Computed values

Task: estimate the hybrid DFT (HSE06) result for galena (PbS).
Answer: calculated bandgap energy 0.80 eV
Experimentally, PbS (Fm-3m) has a band gap of 0.42 eV (300 K).

Q: What does hybrid DFT (HSE06) give for C5CaMg2Mn2N10 (P-1)?
A: The calculated bandgap energy is 4.07 eV.

Task: estimate the hybrid DFT (HSE06) result for Cr2Li2O7 (C2/c).
Answer: calculated bandgap energy 3.81 eV

Q: What does DFT (r2SCAN) give for ScSe (R3m)?
A: The calculated bandgap energy is 0.00 eV.

Task: estimate the hybrid DFT (HSE06) result for Na6Si2H5S4F (C2).
Answer: calculated bandgap energy 4.82 eV

Task: estimate the hybrid DFT (HSE06) result for As4BGa3 (I-42m).
Answer: calculated bandgap energy 1.60 eV

Q: What does PBE0 give for TcSi15N32 (R-3)?
A: The calculated bandgap energy is 3.49 eV.

Q: What does hybrid DFT (HSE06) give for Ca2KO10Ta3 (P-1)?
A: The calculated bandgap energy is 4.28 eV.

Task: estimate the hybrid DFT (HSE06) result for Mn2FeCr5N8 (P4/mmm).
Answer: calculated bandgap energy 0.00 eV

Task: estimate the DFT (r2SCAN) result for Cr2Ge3Ti3 (P6_3/mcm).
Answer: calculated bandgap energy 0.00 eV

Task: estimate the hybrid DFT (HSE06) result for Ga2InRu (P4_2/mnm).
Answer: calculated bandgap energy 0.00 eV

Task: estimate the hybrid DFT (HSE06) result for Al28MgO42 (P3).
Answer: calculated bandgap energy 4.44 eV

Task: estimate the hybrid DFT (HSE06) result for Li3GaN2 (Ia-3).
Answer: calculated bandgap energy 3.75 eV
Measurements on it find an optical gap of 4.15 eV (optical absorbance).

Task: estimate the DD-r2SCANH with spin-orbit coupling result for Cd2Cu2GeS10Zn5 (Pmm2).
Answer: calculated bandgap energy 0.88 eV

Q: What does hybrid DFT (HSE06) give for Sc2Te2Se (R-3m)?
A: The calculated bandgap energy is 0.95 eV.

Task: estimate the hybrid DFT (HSE06) result for CdSSeZn (Pca2_1).
Answer: calculated bandgap energy 2.29 eV
Measurements on Cd0.5Zn0.5S0.5Se0.5 (wurtzite, P63mc) find a band gap of 2.43 eV (film, 300 K, optical transmission).